Calculated properties

Q: What does r²SCAN give for Ti3NbN4 in Pm-3m?
A: The elastic shear modulus is 191 GPa and the Young modulus is 474 GPa.

Task: estimate the r2SCAN, from the optical spectrum result for Ba3Ge2N2 in P21/m.
Answer: intraband plasma frequency 1.96 eV

Q: What does Boltzmann equation in r2SCAN give for MgAl2GeN4 in Pmn21 (temperature: 300)?
A: The average κL at 300 K (BTE, r2SCAN) is 89.84 W/(m·K), the lattice thermal conductivity along the least conductive direction at 300 K (BTE, r2SCAN) is 84.60 W/(m·K), the lattice thermal conductivity anisotropy ratio κ_max/κ_min at 300 K (BTE, r2SCAN) is 1.09, the mode-averaged phonon linewidth normalized by frequency at 300 K with the r2SCAN meta-GGA is 0.3 % and the off-diagonal share of κ_lat at 300 K with the r2SCAN meta-GGA is 0.25 %.

Q: What does r²SCAN give for Sr2P in Fd-3m?
A: The formation energy is -1.04 eV per atom.

Task: estimate the DD-r2SCANH with spin-orbit coupling result for Ba4Zr3O10 in I4/mmm.
Answer: computed bandgap energy 5.66 eV

Q: What does phonons alone in r2SCAN, at 300 K give for Sc3AlO in Pm-3m (spin-orbit: if heavy)?
A: The resistivity due to electron-phonon scattering at 300 K is 31.47 μΩ-cm and the r2SCAN electron mean free path at 300 K, including any spin-orbit correction is 4.6 nm.

Task: estimate the r2SCAN+rVV10, with independent particles result for face-centered cubic Pr.
Answer: 193 nm k value of the film 1.28 and film n at 193 nm 0.40

Q: What does r²SCAN give for NaCl-type CeO?
A: The elastic shear modulus is 78 GPa and the Young modulus is 192 GPa.

Q: What does r2SCAN+U with the gap of HSE06, with independent particles give for LuNiO3 perovskite in P21/c?
A: The 193 nm k value of the film is 0.54 and the film n at 193 nm is 1.80.

Q: What does r2SCAN+rVV10 give for wurtz-stannite AgCd2GaS4?
A: The total magnetic moment per atom is 0.00 μB per atom.

Task: estimate the r2SCAN+DMFT at 600 K with a fixed double counting result for LiFeSi in P21/m (double counting: fixed, bands: r2scan, kelvin: 600, wavelength: 5000).
Answer: energy gap of the paramagnetic phase in the DMFT optical-response calculation 0.0 eV, DMFT reflectance at 5000 nm 83 %, absorption coefficient at a wavelength of 5000 nm from dynamical mean-field theory 26.2 per μm, optical spectral weight ratio SW_DMFT/SW_band (0.5 eV cutoff) 80 %, share of incident solar energy absorbed by a flat surface in DMFT 47.3 % and DMFT-calculated visible light transmission (VLT) through a 10 nm metal layer 28 %

Experiment gives Ga0.5Al0.5As (alloy, F-43m) a thermal conductivity of 11 W/(m K) (alloy).
Task: estimate the Boltzmann equation in r2SCAN result for CuPt-ordered Ga0.5Al0.5As.
Answer: ratio of coherence conductivity κc to total lattice thermal conductivity κL at 300 K (BTE with the r2SCAN functional) 0.00 %, lattice thermal conductivity anisotropy ratio κ_max/κ_min at 300 K (BTE, r2SCAN) 1.18, lattice thermal conductivity along the least conductive direction at 300 K (BTE, r2SCAN) 39.22 W/(m·K), mean fractional phonon linewidth at T = 300 K from r²SCAN Boltzmann transport calculations 0.30 % and average lattice thermal conductivity at 300 K (r2SCAN) 43.91 W/(m·K)

Q: What does HSE06 with spin-orbit coupling where it matters, at 300 K give for In4Se3 in Pnnm?
A: The n-type DOS effective mass md* at the HSE06 level is 0.21 m_0.

Task: estimate the r2SCAN+rVV10 result for AgGaTeSe in I212121.
Answer: density 5.86 g/cc, energy above the convex hull of competing phases 15 meV/atom and E_coh per atom 3.25 eV per atom

Task: estimate the r2SCAN+U result for Ti2VO4 in Fdd2.
Answer: elastic shear modulus 86 GPa and Young modulus 221 GPa

Q: What does r2SCAN+DMFT at 600 K with a fixed double counting give for Mn3As in Cmcm?
A: The resistivity change with the assumed scattering rate scaled by 0.1 is 0.00 %, the thermoelectric power factor S²σ of the paramagnetic phase at 600 K from DMFT is 0.3 μW/(cm K²) and the electronic contribution to the thermal conductivity of the paramagnetic phase at 600 K (DMFT) is 6.1 W/(m·K).

Task: estimate the r2SCAN+rVV10 result for the (100) facet of rocksalt InTe.
Answer: surface energy σ 0.38 J m-2

Task: estimate the r2SCAN+rVV10 result for the (100) facet of SnSiO3 in P2/c (remark: perhaps lowered by a distortion).
Answer: surface energy σ 0.73 J m-2

Q: What does r2SCAN+rVV10, from the optical spectrum give for Pd7Se4 in P21212?
A: The intraband plasma frequency is 2.30 eV.

In experiments on CaSnSiO5 (C2/c), the refractive index is 1.784 (malayaite, at 589 nm, single value given for biaxial mineral).
Q: What does r2SCANh, of the electrons alone, at long wavelengths give for malayaite (CaSnSiO5)?
A: The birefringence magnitude is 0.046 and the optical index n is 1.761.

Q: What does r2SCAN+rVV10 give for Lu3AlO6 in Cmc21?
A: The average volume per atom is 12.2 Å^3/atom.

In experiments on MgAuSn (F-43m), the volume is 21.95 Å³/atom (diffraction).
Q: What does PBEsol give for half-Heusler MgAuSn in F-43m?
A: The average volume per atom is 22.1 Å^3/atom.

Q: What does r2SCAN+rVV10 give for Ca3Te2S in C2/c?
A: The bulk modulus is 46 GPa.

Task: estimate the HSE06 with spin-orbit coupling where it matters, averaged at 300 K, over all directions result for inverse spinel Zn2SnO4 in P4122 (carriers: holes).
Answer: average hole effective mass (HSE06) 4.01 m_0